First-principles data

AM05 predicts that SSe2Y2 (C2/m) has an energy of formation of -2.02 eV/atom.
TM gives AuCo2Lu2Mg3Y (Amm2) (remark: doubtful: it includes the strain energy of another functional's geometry) an energy of formation of -0.18 eV/atom.
PBEsol gives La2O2Y (I4/mmm) an energy of formation of -2.12 eV/atom.
PBEsol gives AgCoCu2 (P2/m) an energy of formation of 0.27 eV/atom.
r2SCAN gives SnPTe3 (P-1) an energy of formation of 0.02 eV/atom.
r2SCAN gives HgGeTeO6 (P312) an energy of formation of -1.23 eV/atom.
PET-OMat-S (machine-learned potential) gives Au2Hf (I4/mmm) an energy of formation of -0.61 eV/atom.
rMS-RPBEl gives Co6CuTi5 (Immm) (remark: doubtful: it includes the strain energy of another functional's geometry) an energy of formation of -0.34 eV/atom.
LDA gives CGaMoV (P-3m1) (remark: doubtful: it includes the strain energy of another functional's geometry) an energy of formation of -0.37 eV/atom.
WC predicts that CaZrN2 (R-3m) (remark: doubtful: it includes the strain energy of another functional's geometry) has an energy of formation of -1.69 eV/atom.
HSE06 gives BaBi2HfO8 (C2/m) an energy of formation of -1.75 eV/atom.
r2SCAN+D3(BJ) gives Se5Sn4Te3 (P3m1) an energy of formation of -0.10 eV/atom.
PBEsol+D3 gives CdI3Li (C2/m) (remark: doubtful: it includes the strain energy of another functional's geometry) an energy of formation of -1.14 eV/atom.
SevenNet-0 (machine-learned potential) gives F6HgPb (P-3) an energy of formation of -1.64 eV/atom.
r2SCAN predicts that AgY (Cmcm) has an energy of formation of -0.32 eV/atom. Measurements on AgY (Pm-3m) find a formation enthalpy of -53.6 kJ/mol.
r2SCAN+SOC gives Hf4Ga3Al (Pmm2) an energy of formation of -0.55 eV/atom.
HSE06+D3(BJ) gives C8H7IO2Ru (P-1) (remark: doubtful: it includes the strain energy of another functional's geometry) an energy of formation of -0.26 eV/atom.
PBEsol predicts that La3FeIn (Pm-3m) has an energy of formation of -0.23 eV/atom.
HSE06 gives As2In5P2Sb (P1) (P1 order with 44% unlike pairs) an energy of formation of -0.31 eV/atom.
MACE-MPA-0 (machine-learned potential) gives C2HfNb (P4/mmm) an energy of formation of -0.80 eV/atom.
SevenNet-0 (machine-learned potential) gives Pd2Fe3Ni2 (R3m) an energy of formation of 0.06 eV/atom.
HSE06 predicts that La2FeZnO6 (R-3) (remark: doubtful: it includes the strain energy of another functional's geometry) has an energy of formation of -2.50 eV/atom.
vdW-DF-cx gives Mo2NiTi (R-3m) (remark: doubtful: it includes the strain energy of another functional's geometry) an energy of formation of 0.22 eV/atom.
PBEsol gives BiGd4O4Sb (P4/mmm) an energy of formation of -2.74 eV/atom.
BLYP predicts that Co2Ga2Ge (P-3m1) (remark: doubtful: it includes the strain energy of another functional's geometry) has an energy of formation of -0.05 eV/atom.
PBEsol predicts that Ga3TiW2 (Cmmm) has an energy of formation of -0.05 eV/atom.
LAK predicts that LiNbPtZn (F-43m) has an energy of formation of -0.54 eV/atom.
PET-MAD-S 1.6 (machine-learned potential) predicts that AgCsF6Li (P-31c) has an energy of formation of -1.97 eV/atom.
rev-vdW-DF2 predicts that P3SbSe6 (P2_1/m) has an energy of formation of -0.04 eV/atom.
r2SCAN+D3(BJ) gives InGeTe3 (R-3) an energy of formation of -0.27 eV/atom.
PBEsol predicts that AsC2SeTi4 (P-6m2) has an energy of formation of -1.09 eV/atom.
PET-OMAD-S (machine-learned potential) predicts that AlCSc2Sn (P4/mmm) has an energy of formation of -0.62 eV/atom.